First-principles data

| Compound | Space group | Functional | Mean atomic volume [Å3/atom] | lab value |
|---|---|---|---|---|
| ordered Sr1.5Ca0.5MnO4H | P1, #1 | r2SCAN+rVV10 | 12.0 | - |
| BaLu2PtO5 | P4/mbm, #127 | r²SCAN | 13.5 | - |
| AgMnP2Se6 | C2, #5 | r2SCAN+rVV10 | 23.5 | - |
| Os4Al5 | I4/mmm, #139 | r²SCAN | 14.1 | - |
| NaPt2Sb2 | P4/nmm, #129 | r²SCAN | 22.8 | - |
| SrLa2Se4 | P2/m | HSEsol | 33.0 | - |
| NaBH4 | Ama2, #40 | GGA-PBE | 10.8 | - |
| Ce3Ni6Si2 | Im-3m, #229 | r²SCAN | 15.3 | volume 15.80 Å³/atom (diffraction) |
| beta-AgI | P63mc | r²SCAN | 35.6 | volume 34.03 Å³/atom (diffraction) |
| CuFeCl6 | P2/c | r2SCAN+rVV10 | 23.0 | - |
| HoMgCu2Zn2 | Imm2, #44 | GGA-PBEsol | 15.8 | - |
| Li2C3Se | P-3m1 | r²SCAN | 14.8 | - |
| Cs4BaMnTe4 | I-4, #82 | GGA-PBE | 49.5 | - |
| KOCN | P4mm | r²SCAN | 16.8 | - |
| SrCoF6 | R-3m, #166 | PBE+U | 12.9 | - |
| MnV4O5 | R-3m, #166 | r2SCAN+U | 10.3 | - |
| LiCuSe | P4/nmm, #129 | r²SCAN | 16.6 | - |
| S6O | P21, #4 | r2SCAN+D4 | 22.7 | - |
| MnZn2As2 | Pmmn, #59 | HSE | 20.9 | - |
| Pd3Pt | I4/mmm | r²SCAN | 15.0 | - |
| Sr2FeO3Cl | P4/nmm, #129 | r²SCAN | 15.8 | volume 15.72 Å³/atom (diffraction) |
| BeB5Se | C2/m, #12 | r2SCAN+rVV10 | 9.7 | - |
| TeO3 | P6322, #182 | r2SCAN+rVV10 | 10.8 | TeO3 (R-3c): volume 11.35 Å³/atom (diffraction) |
| Cs10Fe2O3Se5 | P-3m1, #164 | r2SCAN+rVV10 | 38.0 | - |